Simulation summary

formula; space group; system; method; volume [Å³ per atom]; measured
Ge2Sn4S3Se3; P2/m, monoclinic; -; DFT-PBEsol; 23.4; -
CuBiO2; P3m1, trigonal; -; DFT-PBE; 16.7; -
Ba2ZrTiO6; P4/mmm, tetragonal; started as P4/mmm; DFT-PBE; 14.0; -
Ba2GaVO6; Pmm2, orthorhombic; -; PET-OMAD-S (machine-learned potential); 12.6; -
W3Mo2Si10; C2/m, monoclinic; +0.5% uniaxial strain along [001]; DFT-PBEsol; 13.4; -
TaVS5; Pm, monoclinic; at 10 GPa; DFT-PBEsol; 15.9; -
YInN2; R-3m; -; PET-OMat-S (machine-learned potential); 13.8; -
AuGaTe2; R-3m, rhombohedral; at 4 GPa; DFT-PBE; 23.6; -
antipolar orthorhombic ZrO2; -; -; rigid-ion Morse (force field); 11.9; ZrO2 (P21/c): volume 11.74 Å³/atom (diffraction)
KSrCO3F; P-6m2, hexagonal; +3% uniaxial strain along [0001]; PBE+D3(BJ)-ATM; 16.6; unstrained KSrCO3F (P-6m2): volume 16.07 Å³/atom (293 K, diffraction)
ZnGeSi2N4; I-4; at 6 GPa; MACE-MPA-0 (machine-learned potential); 11.2; -
Lu2Ni12P7; P-6, hexagonal; +3% biaxial strain in the (0001) plane; DFT-PBEsol; 12.1; -
CuGaS2; P3m1, trigonal; -1% biaxial strain in the (0001) plane; PET-OMat-S (machine-learned potential); 19.1; unstrained CuGaS2 (I-42d): volume 18.75 Å³/atom (diffraction)
Mo2S3Se; P21/m; -; PET-MAD-S 1.6+D3(BJ) (machine-learned potential); 18.6; -
Na2ZnBr4; Pnma, orthorhombic; -2.25% biaxial strain in the (001) plane; PET-OMat-S (machine-learned potential); 30.5; unstrained Na2ZnBr4 (Pnma): volume 29.81 Å³/atom (diffraction)
NbMoN2; Pmm2; -1.2% biaxial strain in the (001) plane; DFT-PBE; 10.4; -